First-principles data

Crystal & Symmetry & Case & Theory & V/N [Å³ per atom] & expt. \\
\hline
rubidium mercury scandium fluoride (RbHgScF$_{6}$) & Pmmm & spin polarisation off & r2SCAN+rVV10 & 17.9 & - \\
NSe$_{2}$Br$_{3}$ & P2$_{1}$/m & - & r2SCAN+D4 & 28.2 & - \\
lanthanum iridium boride (LaIr$_{4}$B) & P6/mmm & spin polarisation off & r2SCAN & 15.9 & - \\
Li2LaPt2As2 & R-3m & - & r2SCAN & 18.2 & - \\
Au-In-Bi compound Au$_{4}$InBi & F$\bar{4}$3m & - & r2SCAN & 20.9 & - \\
Ti-Re-Os-Pd compound Ti$_{4}$ReOsPd$_{2}$ & P4/mmm & - & PBE & 15.4 & - \\
VO$_{2}$(M1) & - & - & r2SCAN+U+rVV10 & 9.8 & volume 9.79 Å³/atom (diffraction) \\
yttrium rhodium iridium silicide (YRhIrSi$_{2}$) & P4/nmm & - & r2SCAN & 16.5 & - \\
Hf(SeO$_{3}$)$_{2}$ & P2$_{1}$/c & - & PBE & 20.0 & - \\
sodium iron sulfide (NaFeS$_{2}$) & P1 & - & r2SCAN+rVV10 & 22.2 & NaFeS2 (I222): volume 22.84 Å³/atom (diffraction) \\
Hg$_{3}$Te$_{2}$Br$_{2}$ & I2$_{1}$3 & - & PBE & 34.9 & volume 31.01 Å³/atom (diffraction) \\
beryllium antimonide (Be$_{3}$Sb$_{2}$) & P4$_{2}$/nmc & - & r2SCAN+rVV10 & 18.8 & - \\
TiRuRhGe & F-43m & - & r2SCAN & 14.1 & - \\
K2Na2O(O2) & P-6m2 & - & r2SCAN & 16.1 & - \\
(POBr$_{3}$)$_{2}$(Br$_{2}$) & P$\bar{1}$ & - & PBE+D3 & 31.7 & - \\
ordered MoTe$_{1.5}$S$_{0.5}$ & Cm & spin polarisation off & r2SCAN+D4 & 24.7 & - \\
lithium beryllium fluoride (Li$_{2}$BeF$_{4}$) & I$\bar{4}$2m & - & HSEsol & 10.6 & Li2BeF4 (R-3): volume 10.82 Å³/atom (diffraction) \\
calcium vanadium oxide (Ca$_{2}$V$_{3}$O$_{5}$) & P4$_{2}$ & - & PBEsol & 10.7 & - \\
(H2S)(Br2) & Imm2 & - & r2SCAN+rVV10 & 20.7 & - \\
lead oxide (Pb$_{2}$O$_{3}$) & Pcca & - & r2SCAN & 16.3 & Pb2O3 (P21/c): volume 15.28 Å³/atom (diffraction) \\
Y-Ni-Pt compound YNiPt$_{2}$ & R$\bar{3}$m & - & r2SCAN & 17.0 & - \\
RbGaSi3As4 & Cm & - & r2SCAN & 27.3 & - \\
neodymium manganese silicide (NdMn$_{2}$Si$_{2}$) & I4/mmm & - & PBE & 16.5 & volume 16.99 Å³/atom (diffraction) \\
Rb-K-Pd compound RbKPd & P6$_{3}$/mmc & - & r2SCAN & 35.0 & - \\
Cs2Xe6S & Fm-3m & - & r2SCAN & 63.0 & - \\
Si(TeO$_{3}$)$_{2}$ & P2$_{1}$/c & - & PBE & 13.9 & - \\
lithium magnesium tin sulfide (Li$_{2}$MgSnS$_{4}$) & P2$_{1}$/c & - & r2SCAN & 23.0 & - \\
barium tungsten oxide (Ba$_{3}$W$_{2}$O$_{9}$) & R$\bar{3}$c & - & r2SCAN & 14.9 & volume 14.80 Å³/atom (diffraction) \\
platinum tin fluoride (PtSnF$_{6}$) & R$\bar{3}$ & - & r2SCAN & 14.3 & - \\
lanthanum osmium phosphide (LaOsP) & P4/nmm & - & PBE & 22.4 & - \\
PdV$_{2}$Br$_{4}$Cl$_{2}$ & C2/m & - & r2SCAN+U+rVV10 & 24.4 & - \\
LaPdSn & P-62m & - & r2SCAN & 24.0 & - \\